Compound	Symmetry	Functional	Atomic volume [Å3/atom]	expt.
NaLi(N3)2	Pnma, no. 62	r2SCAN+rVV10	13.0	-
Si2(CN2)N2	C2, no. 5	r2SCAN+rVV10	12.7	-
Co3CuAl4Si2	P-3m1, no. 164	r²SCAN	12.9	-
YCu2Ge2	I4/mmm, no. 139	r²SCAN	16.7	-
Cs2SmReN4	P21/m	r²SCAN	22.0	-
LiGa2	R-3m, no. 166	r²SCAN	16.9	-
TlCuS	P4/nmm, no. 129	r²SCAN	21.3	-
LiMg4GaSi	P4/mmm, no. 123	r²SCAN	19.3	-
CoBe5	F-43m, no. 216	r²SCAN	8.0	-
TmTh2Pt2AgSn3	P3m1, no. 156	r2SCAN+rVV10	25.3	-
LaPdAuO4	C2/c, no. 15	r²SCAN	13.6	-
CsAlO2	P2/m, no. 10	r2SCAN0	17.3	CsAlO2 (Fd-3m): volume 16.60 Å³/atom (diffraction)
MgNi2Ge	Fm-3m, no. 225	r²SCAN	12.4	-
ZnAl2Zr7N11	Cm, no. 8	r²SCAN	12.2	-
TaWB2	Amm2	r²SCAN	10.8	-
Ag2GeO3	P-1, no. 2	r²SCAN	13.5	-